{"compound": "CaCo2Si2", "space_group": "I4/mmm, tetragonal", "method": "derived from the RPA on formation and cohesion (on PBEsol's orbitals)", "formation energy per Ca atom by the RPA [eV]": -2.62}
{"compound": "Be5Ga4B6S20", "space_group": "I-4, tetragonal", "method": "HSEsol", "volume [Å³/atom]": 15.9}
{"compound": "NaAlB2O5", "space_group": "Cc, monoclinic", "method": "DFT (r2SCAN)", "bulk modulus [GPa]": 32}
{"compound": "PbZrF6", "space_group": "Pmma, orthorhombic", "method": "r²SCAN+rVV10", "energy of formation [eV/atom]": -3.49}
{"compound": "YMgFe3Co", "space_group": "R3m, rhombohedral", "method": "DFT (r2SCAN)", "density [g/cm³]": 6.17, "energy above competing phases [meV/atom]": 134, "cohesive energy [eV/atom]": 4.08, "states at Fermi level [per eV per atom]": 0.89}
{"compound": "LaMnSb2", "space_group": "P4/nmm, tetragonal", "method": "DFT (r2SCAN)", "bulk modulus [GPa]": 63}
{"compound": "Mg4Ni2PtO8", "space_group": "I4/mmm, tetragonal", "method": "r²SCAN+U", "density [g/cm³]": 5.92}
{"compound": "Rb2Mn3Cl8", "space_group": "P-3m1", "method": "r²SCAN+rVV10", "net moment [μB/atom]": 0.00}
{"compound": "Ta2O5", "space_group": "Pmmn, orthorhombic", "method": "DFT (r2SCAN)", "volume [Å³/atom]": 13.8, "lab value": "Ta2O5 (Pmmm): volume 12.73 Å³/atom (diffraction)"}
{"compound": "alpha-PdBi2", "space_group": "C2/m", "method": "r²SCAN+rVV10", "density [g/cm³]": 11.56, "energy above competing phases [meV/atom]": -10, "cohesive energy [eV/atom]": 3.39, "states at Fermi level [per eV per atom]": 0.36, "lab value": "density 11.5 g/cm³ (froodite, synthetic, measured)"}
{"compound": "Cs2LuInCl6", "space_group": "R-3, rhombohedral", "method": "r²SCAN+rVV10", "net moment [μB/atom]": 0.00}
{"compound": "BaPdCl4", "space_group": "P42/mmc", "method": "r²SCAN+rVV10", "volume [Å³/atom]": 31.2, "lab value": "BaPdCl4 (Pbcn): volume 27.02 Å³/atom (diffraction)"}